Calculated properties

formula; space group; functional; computed band gap [eV]; measured
CuThPO; P4/nmm, No. 129; r2SCAN+rVV10; 0.00; -
TeSe₂; C2/m, No. 12; optB86b-vdW; 0.00; -
PtMnO₃; R3c, No. 161; HSE06; 1.45; -
Cs2Nb2OSe5; P21; DD-r2SCANH with spin-orbit coupling; 2.02; -
Al₇Ti₂C; R3̄m, No. 166; PBEsol; 0.00; -
LaThSb2; R-3m; r2SCAN+rVV10; 0.00; -
Ba₃K₃SbP₂; P6̄2m, No. 189; r2SCAN+rVV10; 0.91; -
KGeBrF₂; P2₁/m, No. 11; r2SCAN; 4.02; -
Al₂GaLi₃O₆; C2/m, No. 12; HSE06; 7.19; -
RhCuRb₂F₆; Fm3̄m, No. 225; HSE06; 1.63; -
NbHSe₂; P6₃/mmc, No. 194; optB86b-vdW; 1.32; -
Li2HgSnTe4; I-4; HSE06; 1.72; -
HgAsO₃; P3̄1m, No. 162; HSE06; 2.55; -
NbKOBr₄; C2, No. 5; r2SCAN+rVV10; 2.07; -
Sr2Sb2O2S3; C2/c; HSE06; 2.26; Sr2Sb2O2S3 (P21/c): band gap 2.44 eV (powder, diffuse reflectance)
AuPO₃; C222₁, No. 20; vdW-DF3-opt2; 1.97; -
In₂SiS₃; P1̄, No. 2; r2SCAN+rVV10; 1.49; -
AuCuNa₄Sb₂; C2/m, No. 12; DD-r2SCANH with spin-orbit coupling; 0.84; -
MgKP; P4/nmm, No. 129; DD-r2SCANH; 3.23; -
Y₂CaSe₄; I4̄2d, No. 122; r2SCAN+rVV10; 2.17; -
rocksalt ScC; -; r2SCAN; 0.00; band gap 0 eV (a metal, no gap)
BAsF₆; R3̄, No. 148; HSE06; 6.10; -
AcTlSe₂; R3̄m, No. 166; HSE06; 2.46; -
BiAlTeO6; P6322; HSE06; 4.17; -